Compound & Symmetry & Case & Method & Remark & Cell volume per atom [A^3/atom] & experimental value \\
\hline
AuAsCO & P2$_1$/m & - & LDA & - & 19.4 & - \\
LaLu4AgS8 & R3m & - & PBEsol & - & 24.5 & - \\
Hf2Zr3In & P4/mmm & - & PET-OMat-S (machine-learned potential) & - & 22.9 & - \\
Mg$_2$PtAuGa & C2/c & - & HSEsol & - & 17.8 & - \\
GaAlIn2SbAs3 & Pmm2 & - & optB88-vdW & - & 28.3 & - \\
Mg$_2$Zn$_2$S$_3$Te & P3m1 & - & WC & - & 23.7 & - \\
Pb4S2SeTe & I-4m2 & at 1.5 GPa & r2SCAN+rVV10 & - & 28.3 & - \\
HfNbV$_4$ & F$\bar{4}$3m & - & r2SCAN+D3(BJ)-ATM & - & 15.4 & - \\
MgAgBi & P4/nmm & - & PET-MAD-S 1.6 (machine-learned potential) & - & 23.6 & - \\
Fr$_4$Na$_4$Te$_3$Se & I4mm & +2% [110] uniaxial strain & r2SCAN+D3(BJ) & - & 39.5 & - \\
MgCuNiAl & F$\bar{4}$3m & - & PET-OMat-S (machine-learned potential) & - & 13.5 & - \\
Ba3GeO5 & P-43m & - & rVV10 & - & 19.8 & - \\
Mg$_3$Hg$_2$Te$_5$ & R3m & - & HSEsol & - & 33.4 & - \\
Ge$_5$Si & I$\bar{4}$m2 & biaxially strained by -0.8% in the (001) plane & SOGGA & - & 21.8 & - \\
GaAlN$_2$ & Pmmn & - & r2SCAN & - & 8.8 & - \\
Pb2CdSnTe4 & P4mm & -2.4% biaxial strain in the (110) plane & HSE06 & - & 31.1 & - \\
chalcopyrite CuBSe$_2$ & - & -1.5% [001] uniaxial strain & r2SCAN & - & 16.8 & - \\
ZrRuN & P4/nmm & - & PBEsol & - & 12.6 & - \\
Ca2ZnO3 & Immm & - & LDA & - & 12.2 & - \\
TiRh$_5$ & Cmmm & at 5 gigapascals & vdW-DF3-opt2 & - & 13.7 & - \\
TiCo$_2$Pt & P4/mmm & biaxially strained by -2.25% in the (001) plane & r2SCAN+rVV10 & doubtful & 12.5 & - \\
Na$_2$MgZrSe$_4$ & P2/m & biaxially strained by +1% in the (010) plane & MACE-MPA-0 (machine-learned potential) & - & 24.0 & - \\
Cu$_3$VS$_3$Se & R3m & +1.5% [11$\bar{2}$0] uniaxial strain & vdW-DF3-opt2 & - & 19.6 & - \\
Bi$_3$O$_4$Br & P4/mmm & - & r2SCAN & - & 18.2 & Bi3O4Br (Pnna): volume 19.23 Å³/atom (diffraction) \\